DFT results

According to r2SCAN meta-GGA, La2Pt4Zn3In (#115) has a nearest neighbours (Pt–Zn) of 2.50 Å, a nearest neighbours (Pt–In) of 2.69 Å and a nearest neighbours (La–Zn) of 3.25 Å.
At the r2SCAN meta-GGA level, Li4CeSm3S8 (R-3m) shows a nearest neighbours (Li–S) of 2.75 Å, a nearest neighbours (Sm–S) of 2.80 Å and a nearest neighbours (Ce–S) of 2.83 Å.
At the r2SCAN meta-GGA level, Rb4PaO5 (#79) shows a field gradient Vzz (Rb) of 7.13 ×10²¹ V/m², a field gradient's asymmetry (Rb) of 0.63, a quadrupole coupling size (Rb) of 23.0 MHz and a highest NQR line (Rb) of 12.3 MHz.
According to r2SCAN+U, Ba2Fe3HP6O22 (#2) has a bulk modulus of 76 GPa.
According to r2SCAN meta-GGA, Zr4Co3Al16 (#123) has a resistivity times mean free path along worst axis of 39.9 ×10⁻¹⁶ Ω m².
According to r2SCAN meta-GGA, Sc3Co7Zn2 (#166) has a mean Bader basin volume (Sc) of 11.0 Å³, a mean Bader basin volume (Co) of 15.0 Å³ and a mean Bader basin volume (Zn) of 14.0 Å³.
At the r2SCAN meta-GGA level, Eu3OsO7 (Cmcm) shows a states at the Fermi level per eV per atom of its element (Eu 5d) of 0.037, a states at the Fermi level per eV per atom of its element (Eu 4f) of 1.76, a states at the Fermi level per eV per atom of its element (Os 5d) of 0.63 and a states at the Fermi level per eV per atom of its element (O 2p) of 0.17.
According to r2SCAN meta-GGA, GdCo12B6 (#166) has an electrons per atom (filled shells, B 2p) of 2.7 and a band centre from the Fermi level (filled shells, B 2p) of -4.41 eV.
According to r2SCAN meta-GGA, NaSbP2S6 (#4) has a bulk over shear modulus of 1.70, a longitudinal sound speed of 3.25 km/s, a transverse sound speed of 1.87 km/s, a mean sound speed of 2.07 km/s, a Debye temperature of 215 K and a minimum lattice thermal conductivity of 0.47 W/(m K).
According to r2SCAN meta-GGA, Ba8IrAu3 (#21) has an electrons per atom (filled shells, Ba 5p) of 6.0, a band centre from the Fermi level (filled shells, Ba 5p) of -14.40 eV, an electrons per atom (filled shells, Ir 5d) of 8.9, a band centre from the Fermi level (filled shells, Ir 5d) of -2.01 eV, an electrons per atom (filled shells, Au 5d) of 9.8 and a band centre from the Fermi level (filled shells, Au 5d) of -4.85 eV.
At the r2SCAN meta-GGA level, Hf3Ni4As4 (#6) shows a shear modulus of 70.4 GPa, a Young's modulus of 183 GPa, a Poisson ratio of 0.30, a density of 10.2 g/cm³, a hydrostatic bulk modulus of 149 GPa and a universal anisotropy index of 0.09.
According to r2SCAN meta-GGA, Y5Ge3O (#193) has a states at the Fermi level of 0.34 per eV per atom.
According to HSE06 hybrid DFT, K2DyHoO4 (#10) (remark: 4f levels left out) has a calculated band gap of 5.55 eV.
At the r2SCAN meta-GGA level, MgIr4Zn2Ge (#123) shows a volume of 13.8 Å³ per atom.
According to r2SCAN meta-GGA, CaAuIn3 (#11) has a states at the Fermi level per eV per atom of its element (Ca 3d) of 0.28, a states at the Fermi level per eV per atom of its element (Au 5d) of 0.063, a states at the Fermi level per eV per atom of its element (In 5s) of 0.088 and a states at the Fermi level per eV per atom of its element (In 5p) of 0.30.
At the r2SCAN meta-GGA level, YbPdIn2 (Cmcm) shows a volume of 22.3 Å³ per atom.
At the r2SCAN+U+rVV10 level, Cu(OH)F (P21/c) shows a volume of 9.6 Å³ per atom. As measured, Cu(OH)F (P21/c) has a volume of 9.87 Å³/atom (diffraction).
According to r2SCAN meta-GGA, MnRu4Al5 (P4/mmm) has a states at the Fermi level of 0.61 per eV per atom.
According to HSE06 hybrid DFT, CdSnSbAs (#9) has a calculated least direct gap of 0.18 eV and a calculated band gap with spin-orbit coupling of 0.00 eV.
At the r2SCAN meta-GGA level, BaPdF4 (#140) shows an electrons per atom (filled shells, Ba 5p) of 5.9, a band centre from the valence band top (filled shells, Ba 5p) of -10.81 eV, an electrons per atom (filled shells, Pd 4d) of 8.4, a band centre from the valence band top (filled shells, Pd 4d) of -1.18 eV, an electrons per atom (filled shells, F 2p) of 5.7 and a band centre from the valence band top (filled shells, F 2p) of -4.03 eV.
According to r2SCAN meta-GGA, TlCuMnSe2 (#119) has a Neel temperature of 205 K, a mean field temperature of 481 K, a Curie Weiss temperature of -475 K, a magnon bandwidth of 54 meV, a fastest magnon speed of 23 km/s and a slowest magnon speed of 0.26 km/s.
According to r2SCAN+rVV10, C2H6MgO6 (#14) has a mean electron mass of 4.60 electron masses.
According to r2SCAN+rVV10, C2H20GaNO14S2 (#4) has a field gradient Vzz (N) of 1.95 ×10²¹ V/m², a field gradient's asymmetry (N) of 0.81, a quadrupole coupling size (N) of 0.966 MHz, a highest NQR line (N) of 0.920 MHz, a field gradient Vzz (Ga) of 1.09 ×10²¹ V/m² and a field gradient's asymmetry (Ga) of 0.31.
At the r2SCAN+U level, low-temperature tetragonal La2NiO4 shows a mean Bader basin volume (La) of 18.2 Å³, a mean Bader basin volume (Ni) of 8.1 Å³ and a mean Bader basin volume (O) of 12.8 Å³.
According to r2SCAN meta-GGA, La2Pd5Ge2 (P4/mmm) has a permittivity at 633 nm (ε1) of -2.3 and a permittivity at 633 nm (ε2) of 20.
According to r2SCAN+rVV10, BaCuSb2 (#63) has a volume of 27.4 Å³ per atom.
According to r2SCAN with spin–orbit coupling, Zr2FeCo3 (#166) has a spin magnetisation of 0.71 T.
According to r2SCAN meta-GGA, Ca2Mg3Si4 (#12) has an absorption of a small sphere in water (400 to 700 nm) of 11 μm²/μm³ and an absorption of a small sphere in water (700 to 1350 nm) of 6.2 μm²/μm³.
According to r2SCAN meta-GGA, PdPt8In2 (Immm) has a unscreened plasma energy of free electrons of 4.18 eV, a least unscreened plasma energy over polarisations of 3.41 eV, a lowest plasmon of 22.41 eV, a plasmonic quality −ε1/ε2 at 633 nm of 0.53, a sunlight absorbed by an opaque piece of 29 % and a daylight through a 10 nm film of 21 %.
According to r2SCAN meta-GGA, Fr2KZnF6 (#225) has a wavelength (dip in reflectance) of 420 nm and a reflectance (dip in reflectance) of 0.0 %.
At the r2SCAN meta-GGA level, Nb3Rh2Pd (#123) shows a volume of 15.8 Å³ per atom.
At the r2SCAN meta-GGA level, LaIrSb (Pnma) shows an energy of formation of -0.99 eV per atom.